BLYP gives orthorhombic Ag2WO4 (silver(I) tungstate) in Pnn2 a frequency of the highest optical mode at Γ with LO–TO splitting of 850 cm⁻¹.

B3LYP gives V5Ge3 in I4/mcm a V spin moment of 1.77 μ_B.

r2SCAN+rVV10 gives monoclinic KInS2 in C2/c a cohesive energy of 3.59 eV per atom.

PBE+U gives DyVO4 in I41/amd a bulk modulus K of 129 GPa. When it is measured, the bulk modulus is 118 GPa (powder, high-pressure X-ray diffraction in boron nitride).